Task: estimate the TPSS result for the (100) ordered Ta$_{0.4}$Nb$_{0.6}$N surface in No. 5 (slab thickness = 10.3 Å).
Answer: work function φ 3.1 eV

Q: What does DFT (PBE) give for the (010) TaVO$_{4}$ surface in No. 65 (slab thickness = 10.1 Å)?
A: The work function φ is 4.9 eV.

Q: What does DFT (PBEsol) give for the (001) Zr$_{2}$Ag surface in No. 139 (slab thickness = 11.9 Å)?
A: The work function φ is 3.8 eV.

Task: estimate the DFT (r2SCAN) result for the (110) Al$_{2}$MnCu surface in No. 123 (slab thickness = 4.0 Å).
Answer: work function φ 4.4 eV

Task: estimate the DFT (PBE) result for the (001) PtSn$_{4}$ surface in No. 68 (slab thickness = 9.6 Å).
Answer: work function φ 4.3 eV
Experimentally, PtSn4 (orthorhombic PtSn4, Ccce) has a work function of 4.7 eV (film, (010) face, photoemission secondary electron cut-off).

Task: estimate the LDA+SOC result for a sheet of HfSTe in P3m1 (3 layers) (remark: doubtful).
Answer: work function φ 5.1 eV

Q: What does optB86b-vdW give for the (11-20) NiCu surface in No. 187 (slab thickness = 8.6 Å) (remark: doubtful)?
A: The work function φ is 4.7 eV.

Task: estimate the DFT (PBE) result for a (0001) slab of Pt$_{2}$Ga$_{3}$ (≈10 Å thick, Ga → Al substitution at the outermost Ga sites).
Answer: work function φ 4.0 eV

Task: estimate the DFT (PBE) result for the (110) half-Heusler LuPtBi surface (slab thickness = 11.8 Å).
Answer: work function φ 3.8 eV

Q: What does DFT (PBE) give for the (100) ordered Ta$_{0.5}$Nb$_{0.5}$Te$_{4}$ surface in No. 89 (slab thickness = 19.9 Å)?
A: The work function φ is 4.7 eV.

Task: estimate the DFT (r2SCAN) result for the (11-20) surface of Ni2AuIn2 in P3m1 (8.6 Å film).
Answer: work function φ 4.5 eV

Task: estimate the DFT (r2SCAN) result for the (010) surface of Ta2AsP in Imm2 (8.4 Å film).
Answer: work function φ 4.8 eV

Q: What does r2SCAN+rVV10 give for the (11-20) MgRuN$_{2}$ surface in No. 160 (slab thickness = 6.5 Å)?
A: The work function φ is 4.0 eV.

Q: What does DFT (PBE) give for the (11-20) γ-molybdenum monocarbide surface (slab thickness = 5.8 Å)?
A: The work function φ is 4.2 eV.
In experiments on MoC (phase not stated), the work function is 3.8 eV.

Task: estimate the DFT (PBEsol) result for the (010) surface of ZrP$_{2}$ (zirconium diphosphide) in No. 62 (slab thickness = 7.0 Å).
Answer: work function φ 4.5 eV

Q: What does DFT (PBE) give for the (100) TiGeSb surface in No. 129 (slab thickness = 3.7 Å)?
A: The work function φ is 4.4 eV.